We ran PBE on monoclinic BC3MnSc3 (space group Cm, monoclinic) and found that its net magnetization is 0.25 μ_B/atom.
When TiOF (space group R-3m) (+0.5% biaxial strain in the (0001) plane) is calculated with SCAN, the net magnetization is 0.33 μ_B/atom.
We ran r²SCAN+rVV10 on VMoSe3S (space group P3m1) (on the lattice of WMoSe3S) and found that its net magnetization is 0.16 μ_B/atom.
We ran PBEsol on monoclinic sodium ruthenium iridium oxide Na4RuIrO6 (space group C2, monoclinic) (+0.5% uniaxial deformation along [100]) and found that its net magnetization is 0.25 μ_B/atom.
When triclinic barium nickel fluoride Ba2Ni7F18 (space group P-1, triclinic) is calculated with PBE+U, the net magnetization is 0.07 μ_B/atom.
When tetragonal intermetallic CoPtAl2 (space group P4/mmm, tetragonal) (in the CoNiAl2 lattice) is calculated with BLYP, the net magnetization is 0.16 μ_B/atom.
We ran PBE on BaMnPbBi (space group Imm2) (+3.6% uniaxial strain along [001], other dimensions held) and found that its net magnetization is 0.02 μ_B/atom.
We ran r²SCAN on orthorhombic B2MgNi2O6 (space group Pnnm, orthorhombic) and found that its net magnetization is 0.00 μ_B/atom.
When tetragonal iron nickel nitride FeNiN (space group P4/mmm, tetragonal) (+1% (001) biaxial strain) is calculated with PBEsol, the net magnetization is 0.77 μ_B/atom.
We ran rev-vdW-DF2 on orthorhombic BrCrS (space group Pmmn, orthorhombic) (uniaxial [001] strain of +1.6%, laterally clamped) and found that its net magnetization is 1.00 μ_B/atom. In experiments on unstrained BrCrS (orthorhombic layered van der Waals, Pmmn), the saturation moment per atom is 0.9167 μB (single crystal, in a saturating field, magnetization).
When cubic manganese cobalt silver oxide Mn3Co4AgO12 (space group Im-3, cubic) is calculated with r²SCAN, the net magnetization is 0.90 μ_B/atom.
We ran PBE+D3(BJ) on trigonal hafnium vanadium sulfide HfVS4 (space group P-3m1, trigonal) (+1% (0001) biaxial strain) and found that its net magnetization is 0.17 μ_B/atom.
We ran vdW-DF2 on orthorhombic intermetallic Fe3Co4PtPd4 (space group Pmm2, orthorhombic) (-2.25% (010) biaxial strain) and found that its net magnetization is 1.43 μ_B/atom.
We ran PBE on orthorhombic intermetallic Co5Cu3 (space group Fmm2, orthorhombic) and found that its net magnetization is 1.01 μ_B/atom.
When L10 NiPd (strained +2.4% in shear between [100] and [001]) is calculated with PBEsol, the net magnetization is 0.53 μ_B/atom.
We ran PBE+U on Ca2LaFeO6 (space group R-3) and found that its net magnetization is 0.30 μ_B/atom.